DFT results

Compound & Symmetry & System & observed & Theory & Remark & Result \\
\hline
ordered AlP0.25As0.75 & Pmm2 & +1% biaxial strain in the (001) plane & - & CHGNet 0.3.0 (machine-learned potential) & - & strain energy 0.510 meV/atom; average in-plane stress (tensile positive) 0.342 GPa \\
La-Y-Pt-Ga compound LaYPt4Ga4 & P4mm & - & - & PET-MAD-S 1.6 (machine-learned potential) & without LO-TO splitting & highest optical phonon frequency at Γ 240 cm-1 \\
MoSnS2Se2 & P3m1 & on the lattice of ZrSnS2Se2 & - & rev-vdW-DF2 & - & total magnetic moment per atom 0.1 μB/atom \\
silver lutetium sulfide AgLuS2 & R-3m & - & - & PBEsol & - & ΔHf -1.3 eV per atom \\
ScSbS3 & - & sheet & - & PBE & doubtful & ionization potential (IP) 6.7 eV \\
arsenic tritelluride (As2Te3) & - & two-dimensional structure, +0.75% uniaxial strain along a shortest lattice vector & - & PBEsol & - & in-plane lateral strain -0.318 % \\
Li3Fe3TeO8 & R-3m & -0.8% uniaxial strain along [0001] & - & r2SCAN+rVV10 & doubtful & density of states N(E) averaged over approximately EF ± 0.4 eV 0.234 states/eV per atom; degree of spin polarisation around EF -99.98 % \\
zinc-blende Si0.5Ge0.5 & - & - & - & PBE & - & aggregate compressional wave velocity VP 6.249 km/s; aggregate shear-wave velocity VS 3.819 km/s; Debye temperature from elastic constants 447.2 K \\
Cd2ZnSSe2 & Cm & - & - & Stillinger-Weber (force field) & - & atomic volume 25 Å3/atom \\
SrNi2Si2O8 & P-3m1 & - & - & r2SCAN & - & total magnetic moment per atom 0.0 μB/atom \\
alpha-cesium lead triiodide & - & - & CsPbI3 (Pnma): formation enthalpy -538.9 kJ/mol (solution calorimetry in DMSO) & MACE-MPA-0+D3(BJ) (machine-learned potential) & - & ΔHf -1.3 eV per atom \\
Mn-Ni-Co compound MnNi2Co & P3m1 & - & - & PBEsol & - & ΔHf 0.0 eV per atom \\